| formula | space group | case | method | remark | calculated band gap [eV] | lab value |
|---|---|---|---|---|---|---|
| tsumgallite (HGaO2) | - | (010) facet, 7.4-Å-thick slab | HSE06@PBE | - | 4.33 | HGaO2 (α, orthorhombic, Pnma): optical gap 5.27 eV (direct allowed, sol-gel film on quartz annealed at 300 C, UV-VIS absorption) |
| NiCoW2 | #47 | - | DFT (LDA) | - | 0.00 | - |
| (0001) ilmenite-type NiMnO3 surface | #148 | 18.2-Å-thick slab | DFT-PBEsol | not the ground state; doubtful | 0.00 | NiMnO3 (rhombohedral, R-3): band gap 2.2 eV (nanostructure, UV-visible absorption) |
| Sr4As2O | I4/mmm | (100) surface, 12.0 Å film | DFT-PBEsol | - | 0.00 | - |